DFT results

In experiments on PtS (P42/mmc), the formation enthalpy is -81.6 kJ/mol (cooperite). With r2SCAN, we obtain for PtS (P42/mmc) an energy of formation of -0.55 eV/atom. With TASK, we obtain for C₃₀H₃₂N₂O₂ (P1̄) (under 1 GPa) a calculated band gap of 0.90 eV. With rVV10, we obtain for C23H6F10O2S2 (P-1) (at 1 GPa) (remark: doubtful) a mean electron mass of 5.88 m_e. Calculations on NbZrGe₂ (P6̄m2) (under 5 GPa) with r2SCAN yield a volume of 18.6 Å³/atom. In experiments on unstrained Ni (Fm-3m), the volume is 10.94 Å³/atom (293 K, diffraction). Calculations on face-centered cubic Ni (under uniaxial strain of -0.75% in the [111] direction) with TPSS yield a volume of 10.4 Å³/atom. Calculations on Sc₅SeS₄ (Immm) (under uniaxial strain of -1.5% in the [100] direction) with HSE06 yield a density of states within about 0.2 eV of the Fermi level of 0.439 states/eV per atom, an energy relative to the unstrained cell of 1.055 meV/atom and a uniaxial stress, positive in tension of -1.360 GPa. With r2SCAN, we obtain for RuCo2Ni2Si10 (R3m) (-3.6% biaxial strain in the (0001) plane, other dimensions held) a calculated band gap of 0.00 eV. Calculations on Ag₂Pd₅As (I4/mmm) (ε_biax = -1.5% in the (110) plane) with r2SCAN yield a density of states within about 0.2 eV of the Fermi level of 0.458 states/eV per atom, an energy relative to the unstrained cell of 1.435 meV/atom and a mean in-plane stress, positive in tension of -0.907 GPa.